According to AM05, auricupride (AuCu3) has a lattice parameter a of 3.711 angstrom. Measurements on it find a = 3.75 Å (L1_2). According to HSE06+D3, beta-GaS [P63/mmc] has an elastic stiffness constant C33 of 49.4 GPa, an elastic stiffness constant C44 of 12.1 GPa and an elastic stiffness constant C66 of 46.6 GPa. When GaS (P63/mmc) is measured, the C33 is 38 GPa (Brillouin scattering by Polian et al.), the C44 is 12 GPa (single crystal) and the C66 is 44.3 GPa (Brillouin scattering by Polian et al.). According to revTPSS, cubic In2O3 has a formation energy of -1.6 eV/atom. When it is measured, the formation enthalpy is -925.27 kJ/mol (298 K). At the revPBE level, MgCu2SiS4 [Pmn21] shows a lattice parameter a of 7.658 angstrom, a unit cell dimension b of 6.522 angstrom and a cell length c of 6.262 angstrom. Measurements on it find a = 7.563, b = 6.448, c = 6.179 Å (single crystal, single-crystal X-ray diffraction, on the paper's own axes).